Computed values

crystal & symmetry & case & measured & method & remark & result \\
\hline
TiHf$_2$O$_6$ & Immm & - & - & DFT-PBEsol & - & formation enthalpy -3.36 eV atom⁻¹ \\
V$_2$HfBaO$_7$ & Imma & - & - & DFT-PBEsol & - & density of states N(E) averaged over approximately E$_F$ ± 0.4 eV 0.339 states/eV per atom; spin polarization near E$_F$ 81.04 %; largest atomic spin magnetic moment 1.070 μB \\
MgHgZn3S5 & R3m & - & - & DFT-PBEsol & - & hole effective mass m$_h$* harmonically averaged over directions 0.462 m0 \\
Pd$_9$Pt$_2$Mn & P$\bar{3}$m1 & at the lattice parameters of MnPt$_2$Ni$_9$ & - & DFT-PBEsol & - & net spin moment 0.34 μB per atom \\
Mg2SnPBr3 & P4/mmm & - & - & SevenNet-l3i5 (machine-learned potential) & - & formation enthalpy -0.91 eV atom⁻¹ \\
Tl & Im$\bar{3}$m & - & volume = 29.25 Å³/atom (diffraction) & PET-MAD-S 1.6 (machine-learned potential) & - & V/N 30.5 Å3/atom \\
CaHfCu7Hg3 & Pm & - & - & DFT-PBE & - & density of states N(E) averaged over approximately E$_F$ ± 0.4 eV 0.474 states/eV per atom \\
HgMgS$_2$ & R3m & - & - & DFT-PBE & doubtful & average electronic part of the relative permittivity 6.770; n$_{avg}$ (long-wavelength limit, mean over directions) 2.602 \\
Ge$_7$C & P3m1 & - & - & GFN1-xTB (tight binding) & - & density of states N(E) averaged over approximately E$_F$ ± 0.2 eV 0.130 states/eV per atom; elastic stiffness constant C$_{11}$ 112.2 GPa; elastic stiffness constant C$_{12}$ 98.66 GPa; elastic stiffness constant C$_{13}$ 57.65 GPa; elastic stiffness constant C$_{33}$ 159.7 GPa; elastic stiffness constant C$_{44}$ 24.91 GPa \\
ZnTe & P6$_4$22 & - & ZnTe (sphalerite, F-43m): band gap = 2.2 eV & GW (G0W0@PBE) & - & calculated band-gap energy 0.85 eV \\
MnFe2Co & Imm2 & - & - & PET-OMat-S (machine-learned potential) & - & formation enthalpy 0.04 eV atom⁻¹ \\
SnTiSi$_2$O$_8$ & P$\bar{4}$m2 & at the lattice parameters of SnSi$_2$GeO$_8$ & - & DFT-PBEsol & - & average nearest-neighbour interatomic distance 1.645 Å; average Ti-site bond length (4 nearest neighbors) 1.779 Å \\
PdRuHfSi$_2$ & I$\bar{4}$m2 & - & - & rSCAN & doubtful: it includes the strain energy of another functional's geometry & formation enthalpy -0.72 eV atom⁻¹ \\
Ge$_5$C$_3$ & P$\bar{4}$3m & uniaxial strain ε = -1% along [001] & - & PET-OMat-S (machine-learned potential) & - & V/N 14.7 Å3/atom \\
ZnGaInO$_4$ & R3m & (0001) plane strained biaxially by +1.5% & - & PET-OMAD-S (machine-learned potential) & - & V/N 11.9 Å3/atom \\
2H-AlP & - & uniaxial strain ε = +2% along [1$\bar{1}$00] & unstrained AlP (F-43m): band gap = 2.45 eV (300 K, indirect) & GW (G0W0@PBE) & - & calculated band-gap energy 2.57 eV \\
Ti$_2$MgP$_2$O$_{10}$ & P2$_1$/c & - & a = 7.367, b = 7.385, c = 7.373 Å (powder X-ray diffraction, on the paper's own axes) & DFT-PBEsol & - & lattice constant a 7.358 Å; lattice constant b 7.424 Å; length of lattice vector c 7.306 Å; mass density 3.265 g/cm³; average nearest-neighbour interatomic distance 1.627 Å; lattice parameter β (conventional cell) 119.3 ° \\
Li2SiO3 & Cmc21 & -1.2% biaxial strain in the (001) plane & unstrained Li2SiO3 (Cmc21): volume = 9.83 Å³/atom (298 K, diffraction) & rigid-ion Morse (force field) & - & V/N 9.9 Å3/atom \\
Al$_2$InSc$_2$N$_5$ & C2/m & (010) plane strained biaxially by +1% & - & DFT-PBEsol & - & V/N 10.5 Å3/atom \\
AlNb2 & P63/mmc & - & - & MACE-MPA-0 (machine-learned potential) & - & V/N 17.1 Å3/atom \\
Zr$_2$HfSiO$_8$ & C222 & - & - & SevenNet-0 (machine-learned potential) & - & frequency of the lowest Γ-point optical mode (negative values denote imaginary frequencies) 86.09 cm-1 \\
NiNb2S5 & Cmcm & - & - & PBE+D3(BJ) & - & V/N 18.7 Å3/atom \\
V$_3$Bi$_3$N$_8$ & Pm & - & - & DFT-PBE & - & lattice constant a 7.850 Å; lattice constant b 3.385 Å; length of lattice vector c 9.391 Å; mass density 6.305 g/cm³; average nearest-neighbour interatomic distance 1.942 Å; lattice parameter β (conventional cell) 109.7 ° \\
GeO$_2$ & C2/m & - & GeO2 (P42/mnm): volume = 9.21 Å³/atom (diffraction) & rigid-ion Morse (force field) & doubtful: it relaxed to a cell whose proportions differ from the given one's by over 8% & V/N 11.3 Å3/atom \\